Simulation summary

Within Hartree-Fock, a neutral S vacancy defect (site 4 of 4) in Sn3Pb4S4Se3 (No. 8) (supercell size: 42 atoms) (remark: doubtful: the cells may differ in a second way, such as a distortion that only some of them made, so their differences needn't come from the stated change) is found to have a calculated widest gap near the Fermi level of 3.643 eV and a calculated gap between filled and empty levels of 3.643 eV. ordered HgS0.4Te0.6 (No. 119) was studied in DFT (LDA), where its energy of formation equals -0.2 eV per atom. Within MACE-MPA-0 (machine-learned potential), Ni3Ge2 (No. 51) is found to have a lowest optical phonon at the zone centre (negative if imaginary) of 59.75 cm⁻¹. hexagonal LiO (P63/mmc) was studied in DFT (LDA), where its calculated widest gap near the Fermi level equals 2.300 eV and its calculated gap between filled and empty levels equals 2.300 eV. In experiments on it, the optical gap is 3.0 eV (powder, 295 K, UV/Vis diffuse reflectance). Within SG4, RbCsH2Cl4(100) (No. 97) (10.7 Å thick film) is found to have an ionization potential of 6.7 eV. ReMo2SSe5 (No. 8) was studied in r²SCAN+D3(BJ), where its mean spacing of the layers equals 6.430 Å. Within DFT-r2SCAN, a Nb-for-Si substitution in beta1-Ni3Si (1/8 substitution) is found to have a density of states within about 0.4 eV of the Fermi level of 0.537 states/eV per atom. D019 Co3Ti(0001) (8.2 Å thick film) was studied in DFT-PBEsol, where its work function equals 4.9 eV. A Ga-for-Ge substitution (next to 4 Ir and 5 Ni) in Ni3IrGe2 (No. 26) (1/8 substitution) was studied in BEEF-vdW (remark: doubtful: it includes the strain energy of another functional's geometry), where its substitution energy equals -0.2 eV. A neutral Sr vacancy in SrFe2P4 (I4/mmm) (28-atom cell) was studied in DFT-r2SCAN, where its mean outward shift of the defect site's first shell of neighbours equals -0.075 Å and its largest shift of a host atom equals 0.082 Å. NiPt5 (No. 189) was studied in DFT-r2SCAN (remark: doubtful), where its volume equals 15 Å³ per atom. Within DFT-HSE06, a neutral Nb vacancy defect in Nb2F5 (No. 229) (42-atom cell, Nb-rich growth conditions) (remark: doubtful: it includes the strain energy of another functional's geometry) is found to have a defect formation energy of 4.4 eV.